HfZrC2 (space group P4/mmm, no. 123) was studied in DFT (r2SCAN) (remark: metallic, and in good metals electrons carry most of the heat), where its electronic thermal conductivity by Wiedemann Franz at 300 K equals 44 W/(m K), its bulk over shear modulus equals 1.30, its longitudinal sound speed equals 7.11 km/s, its transverse sound speed equals 4.39 km/s, its mean sound speed equals 4.84 km/s, its Debye temperature equals 616 K and its minimum lattice thermal conductivity equals 1.6 W/(m K). LaHfNbN3 (space group P2_1/m, no. 11) was studied in DFT (r2SCAN), where its resistivity times mean free path along worst axis equals 49.1 ×10⁻¹⁶ Ω m². Within DFT (r2SCAN), Ca5Cu2 (space group C2/c, no. 15) is found to have a resistivity times mean free path along worst axis of 23.0 ×10⁻¹⁶ Ω m². Rb2ZnBr4 (space group P21/c) was studied in r²SCAN+rVV10, where its volume equals 33.9 Å³ per atom. When Rb2ZnBr4 (Pna21) is measured, the volume is 35.64 Å³/atom (diffraction). Within r²SCAN+U shifted to the HSE06 gap, Mg2VO2(BO3) (space group Pbam, no. 55) is found to have an onset of direct absorption at 1 per μm of 2.96 eV, a calculated onset above band gap of 0.21 eV, an onset of direct absorption at 10 per μm of 2.99 eV, a direct absorption at 589 nm of 0.00 per μm and an efficiency of an ideal solar cell 0.5 μm thick by direct absorption of 4.4 %. NaLa2IrO6 (space group P21/c) was studied in DFT (r2SCAN), where its elastic constant (C44) equals 62.2 GPa, its elastic constant (C55) equals 43.2 GPa, its elastic constant (C66) equals 66.4 GPa, its elastic constant (C15) equals 6.7 GPa, its elastic constant (C25) equals -8.6 GPa and its elastic constant (C35) equals 8.7 GPa. LaFeGa4 (space group Pmma, no. 51) was studied in DFT (r2SCAN), where its electrons per atom (filled shells, La 5d) equals 2.3, its band centre from the Fermi level (filled shells, La 5d) equals -2.56 eV, its electrons per atom (filled shells, La 4f) equals 0.2, its band centre from the Fermi level (filled shells, La 4f) equals -1.48 eV, its electrons per atom (filled shells, Fe 3d) equals 6.9 and its band centre from the Fermi level (filled shells, Fe 3d) equals -2.12 eV. Gd(TeO3)F (space group P2_1/m, no. 11) was studied in DFT (r2SCAN), where its field gradient Vzz (Gd) equals 6.35 ×10²¹ V/m², its field gradient's asymmetry (Gd) equals 0.49, its quadrupole coupling size (Gd) equals 195 MHz, its highest NQR line (Gd) equals 101 MHz, its field gradient Vzz (Te) equals -44.0 ×10²¹ V/m² and its field gradient's asymmetry (Te) equals 0.27.